At the r2SCAN meta-GGA level, SrPd2AsH (space group No. 63) shows a volume of 16.7 Å³ per atom.

According to r2SCAN meta-GGA, BaSr2CaPt (space group No. 123) has a volume of 42.8 Å³ per atom.

At the r2SCAN meta-GGA level, BaCaGa2Si2 (space group No. 194) shows a volume of 24.1 Å³ per atom.

According to r2SCAN meta-GGA, Zn5Ga (space group No. 65) has a volume of 14.8 Å³ per atom.

According to r2SCAN meta-GGA, Sr2Pt3Zn4 (space group No. 64) has a volume of 19.1 Å³ per atom.

At the r2SCAN+rVV10 level, Rb2TcCl4F2 (space group No. 12) shows a volume of 23.4 Å³ per atom.

At the r2SCAN meta-GGA level, Ba6Cu3N5 (space group No. 105) shows a volume of 22.5 Å³ per atom.

According to r2SCAN meta-GGA, Y4RuSn (space group No. 15) has a volume of 28.0 Å³ per atom.

At the r2SCAN meta-GGA level, Na4NpTa3N8 (space group No. 166) shows a volume of 12.5 Å³ per atom.

According to r2SCAN+rVV10, KCeTe4 (space group P4/nbm) has a volume of 35.0 Å³ per atom.

Measurements on Sr2CoGe2O7 (P-421m) find a volume of 14.81 Å³/atom (diffraction). At the r2SCAN+U level, melilite Sr2CoGe2O7 shows a volume of 14.9 Å³ per atom.

According to r2SCAN+rVV10, BaCdSn2F8 (space group No. 10) has a volume of 16.4 Å³ per atom.